First-principles data

SevenNet-0 (machine-learned potential) run on Mg3O2Te (space group P-3m1) (remark: doubtful: it relaxed to a cell whose proportions differ from the given one's by over 8%) finished: mean atomic volume = 14.8 Å3/atom
MACE-MPA-0 (machine-learned potential) run on rock-salt GaAs (space group Fm-3m) finished: mean atomic volume = 19.0 Å3/atom; vs observed: GaAs (F-43m): volume 22.59 Å³/atom (diffraction)
PET-OMat-S (machine-learned potential) run on W2Ta4HfC7 (space group R3m), -1.5% biaxial strain in the (0001) plane finished: mean atomic volume = 11.0 Å3/atom
rev-vdW-DF2 run on ordered MoSe1.5Te0.5 (space group Imm2), +3% biaxial strain in the (010) plane finished: mean atomic volume = 22.7 Å3/atom
PBEsol run on ScInGa2O6 (space group R3), +1.5% biaxial strain in the (0001) plane finished: mean atomic volume = 11.0 Å3/atom
PBEsol run on Al3Cu (space group P4/mmm) finished: mean atomic volume = 14.6 Å3/atom
rev-vdW-DF2 run on AlBNAs (space group Cm) finished: mean atomic volume = 13.9 Å3/atom
LDA run on InAlO3 (space group R3c), -4.5% uniaxial strain along [11-20] finished: mean atomic volume = 9.8 Å3/atom